Simulation summary

| Compound | Symmetry | Case | Method | Remark | Result | measured |
|---|---|---|---|---|---|---|
| MoPtAl2 | P4/mmm | -3% biaxial strain in the (001) plane | rSCAN | - | volume 14.4 Å³/atom | - |
| Ca2Mg3Cu | #166 | - | DFT (LDA) | - | density of states within about 0.2 eV of the Fermi level 0.708 states/eV per atom | - |
| SrMgAl4 | #191 | - | rVV10 | - | bulk modulus 45 GPa | - |
| CaMgScWO6 | #8 | - | BEEF-vdW | - | energy of formation -2.76 eV/atom | - |
| ordered Ga0.25Al0.75N | #215 | +1.5% equibiaxial strain in (111) | DFT-HSE06 | - | calculated smallest direct gap 4.502 eV | Ga0.25Al0.75N (alloy, P63mc): band gap 5.2 eV (film, doped, 295 K, photoluminescence) |
| TiFeCoSi | #216 | +1.5% equibiaxial strain in (001) | MACE-MPA-0 (machine-learned potential) | - | energy relative to the unstrained cell 6.313 meV/atom; mean in-plane stress, positive in tension 5.777 GPa | - |
| Cd2Be3S3Se2 | R3m | - | DFT-PBEsol | - | elastic Debye temperature 333.8 K | - |
| CoSbS4 | #12 | - | DFT (LDA) | doubtful: it includes the strain energy of another functional's geometry | energy of formation -0.41 eV/atom | - |
| ordered Ge0.5Si0.5O2 | #109 | - | DFT-r2SCAN | - | calculated smallest direct gap 4.017 eV | - |
| CaCuAl4Ge2 | #166 | in the CaAuAl4Ge2 lattice | PET-OMat-S (machine-learned potential) | - | lowest optical phonon at the zone centre (negative if imaginary) 66.12 cm⁻¹ | - |
| Ra3BaO4 | #65 | - | HISS+SOC | without LO-TO splitting | top optical phonon 400 cm-1 | - |
| Mn3Pt | R-3m | - | DFT-HSE06 | - | calculated band gap 0.00 eV | Mn3Pt (cubic L1_2, Pm-3m): band gap 0 eV (metallic, no gap) |